Sn2Si2CGe3 [Cmm2] (+3% shear strain between [001] and [010]) was studied in HSE06 hybrid DFT, where its theoretical band gap equals 0.0 eV.
Within r2SCAN meta-GGA, trigonal Al9Cu4Ni2 [P-3m1, #164] (at 10 gigapascals) is found to have a theoretical band gap of 0.0 eV.
tetragonal tellurium(VI) oxide [P-42_1c, #114] was studied in SOGGA11, where its theoretical band gap equals 0.7 eV. Measurements on TeO3 (VF3-type rhombohedral (phase I, beta-TeO3), R-3c) find a band gap of 3.25 eV (powder).
Within GGA-PBEsol, tetragonal Al6ScY [P4/mmm, #123] is found to have a theoretical band gap of 0.0 eV.
Within TM, D019 Co3W [P6_3/mmc, #194] (ferromagnetic configuration) is found to have a theoretical band gap of 0.0 eV.
Within r2SCAN meta-GGA, monoclinic Al7P2N3Sb2 [Cm, #8] is found to have a theoretical band gap of 0.0 eV.
NbI5 [P-1] (at 8 GPa) was studied in mTASK, where its theoretical band gap equals 0.5 eV. In experiments on NbI5 (phase not stated) at ambient pressure, the band gap is 1.0 eV.
Within HSE06 hybrid DFT, rhombohedral SmCsO2 [R-3m, #166] is found to have a theoretical band gap of 0.0 eV.